Compound & Symmetry & Case & Method & Result & observed \\
\hline
GaPOS3 & P1 & +1.2% uniaxial strain along [001] & DFT (r2SCAN) & static relative permittivity 7.1 & - \\
InAgSe$_2$ & #166 & +1.5% biaxial strain in the (11-20) plane & hybrid DFT (HSE06) & mean atomic volume 23.1 Å³/atom & unstrained InAgSe2 (I-42d): volume = 27.00 Å³/atom (diffraction) \\